Calculated properties

trigonal GeSi2 [P-3m1, trigonal], uniaxially strained by -1.2% along [1-100] | GGA-PBEsol | mean transverse strain 0.258 %
hexagonal chromium disilicide [P6422, hexagonal], uniaxially strained by -1.2% along [0001] | DFT-LDA | electron effective mass 0.79 electron masses; vs measured: unstrained CrSi2 (C40, P6222): electron mass 12 m_e (density-of-states)
Hg2Zn3S4Se [Imm2], +1.5% shear strain between [100] and [010] | GGA-PBEsol | mean distance to the nearest neighbour 2.388 Å | shortest distance from S to its first shell of neighbours 2.337 Å | longest distance from S to its first shell of neighbours 2.538 Å
Nb2Cr2CN [P4mm], +3% uniaxial strain along [100] | GGA-PBEsol | density of states within about 0.2 eV of the Fermi level 0.457 states/eV per atom | energy relative to the unstrained cell 12.57 meV/atom | uniaxial stress, positive in tension 11.64 GPa
κ-Co3AlC | GGA-PBEsol (remark: doubtful: the average over energy may be far from the value at the Fermi level itself, and can even change the other way) | density of states within about 0.2 eV of the Fermi level 0.523 states/eV per atom
cubic Ta5W3 [Im-3m, cubic] | GGA-PBE | density 17.48 g/cm³ | mean distance to the nearest neighbour 2.822 Å | lattice constant a 6.516 Å | mean distance from the Ta site to its 8 nearest neighbours 2.822 Å
cubic FeZn [Pm-3m, cubic] | GGA-PBEsol (remark: doubtful: the cell is unstable against strain in DFT) | elastic constant C11 70.19 GPa | elastic constant C12 151.9 GPa | elastic constant C44 120.3 GPa
cubic Mn6Ni8Au8Si7 [Fm-3m, cubic] | GGA-PBE | lattice constant a 11.82 Å
hcp tantalum metal | EAM (force field) (remark: doubtful: it relaxed to a cell whose proportions differ from the given one's by over 8%) | volume 18 Å³ per atom; vs measured: Ta (P-421m): volume 18.41 Å³/atom (diffraction)
InGaO3 [R32], -1.5% biaxial strain in the (10-10) plane | PBEsol+D3(BJ) | calculated smallest direct gap 1.539 eV; vs measured: unstrained InGaO3 (β-Ga2O3 type, C2/m): band gap 3.3 eV (approximate)
tetragonal Pb2SnZrO6 [P4/mmm, tetragonal] | HSE06@PBE | calculated band gap 3.6 eV
InGaAl2S6 [Cm] | MS2 (remark: doubtful: it includes the strain energy of another functional's geometry) | formation energy -0.9 eV per atom
trigonal Hg2MgZnS4 [P3m1, trigonal], P3m1 ordered phase, 10% dissimilar pairs | PBE+D3(BJ) (remark: doubtful: it includes the strain energy of another functional's geometry) | energy relative to the P3m1 order with 40% unlike pairs -1.637 meV/atom
monoclinic thallous carbonate [C2/m, monoclinic], +4.5% biaxial strain in (010), no Poisson relaxation | GGA-PBEsol | energy relative to the unstrained cell 9.500 meV/atom | mean in-plane stress, positive in tension 1.990 GPa
orthorhombic W5Mo2 [Fmmm, orthorhombic] | GGA-PBE | lattice constant a 3.177 Å | lattice constant b 4.491 Å | lattice constant c 31.49 Å | density 16.43 g/cm³ | mean distance to the nearest neighbour 2.747 Å | shortest distance from W to its first shell of neighbours 2.748 Å
cubic BaSrHfPbO6 [F-43m, cubic] | PW91 | electron effective mass 0.30 electron masses
PbSn5O6 [P4mm], +1.5% biaxial strain in the (001) plane | rev-vdW-DF2 | volume 19 Å³ per atom
Mg5ZnO6 [Cmmm], at 2.5 GPa | GGA-PBEsol | longest distance from Zn to its first shell of neighbours 2.131 Å | change in volume -1.459 %
cubic Au4InSb [F-43m, cubic] | SevenNet-0 (machine-learned potential) | volume 21 Å³ per atom
hexagonal cadmium(II) sulfide [P63mc, hexagonal], in the unit cell of CdSe | GGA-PBE | shear modulus (Hill average) 18.38 GPa | Young's modulus (Hill average) 45.11 GPa | elastic constant C11 53.97 GPa | elastic constant C12 17.21 GPa | elastic constant C13 12.10 GPa; vs measured: unstrained CdS (P63mc): Young's modulus 45 GPa; unstrained CdS (hexagonal, P63mc): shear modulus 15 GPa (293 K, polycrystal average from single-crystal data), C11 85.65 GPa (single crystal, constant electric field), C12 58.1 GPa (single crystal), C13 46.38 GPa (single crystal)
HfCrC [Pnma] | GGA-PBE | volume 13 Å³ per atom
In2NiAg2Cu7 [Pmm2], on the lattice of Pt2NiAg2Cu7 | DFT-LDA | mean distance to the nearest neighbour 2.543 Å | mean distance from the In site to its 12 nearest neighbours 2.610 Å
rhombohedral ZnIn2P2Cl2 [R3m, rhombohedral] | rVV10 | density 3.831 g/cm³ | mean distance to the nearest neighbour 2.604 Å | lattice constant a 4.210 Å | lattice constant c 72.48 Å | mean distance from the Cl site to its first shell of neighbours 2.880 Å
monoclinic Ti5MoIr6 [Pm, monoclinic], under biaxial strain of -0.75% in the (010) plane | GGA-PBEsol | calculated band gap 0.0 eV
rhombohedral HfWCSi [R3m, rhombohedral], uniaxially strained by +2% along [1-100] | WC | density of states within about 0.2 eV of the Fermi level 0.339 states/eV per atom | mean Fermi velocity 3.833 10⁵ m/s
tin(IV) selenide, nanosheet, under an in-plane biaxial strain of +2.4% | DFT-LDA | lowest optical phonon at the zone centre (negative if imaginary) 109.8 cm⁻¹
W2Mo2Se7Te [P3m1], -3% biaxial strain in the (0001) plane | PBE+D3(BJ) | lattice constant a 3.206 Å | lattice constant c 26.10 Å | density 8.864 g/cm³ | mean distance to the nearest neighbour 2.532 Å | shortest distance from Mo to its first shell of neighbours 2.505 Å | longest distance from Mo to its first shell of neighbours 2.691 Å
monoclinic SnSi3S8 [C2, monoclinic], applied [010]–[001] shear of +1.8% | PET-OMat-S (machine-learned potential) | energy relative to the unstrained cell 0.555 meV/atom | shear stress 0.405 GPa
tetragonal W3MoO12 [I4mm, tetragonal], uniaxially strained by -2.4% along [110] | r²SCAN | mean transverse strain 0.905 %
beta-iron monoboride | GGA-PBEsol | density 6.947 g/cm³ | mean distance to the nearest neighbour 1.987 Å | lattice constant a 4.602 Å | lattice constant b 2.522 Å | lattice constant c 5.492 Å | mean distance from the B site to its 8 nearest neighbours 2.057 Å; vs measured: density 6.75 g/cm³, a = 5.51, b = 2.95, c = 4.06 Å (powder, room-temperature XRD, on the paper's own axes)
BiFeO3 [R3c] | HSE (remark: not the ground state) | magnetic moment 1.0 μB per atom; vs measured: BiFeO3 (perovskite): saturation moment per atom 0.01 μB (in a saturating field, 5 K, weak ferromagnetism of canted antiferromagnet, epitaxial film, SQUID magnetometry)
trigonal CsTlTiCl6 [P3m1, trigonal] | GGA-PBE (remark: without LO-TO splitting) | highest zone-center phonon 324 cm⁻¹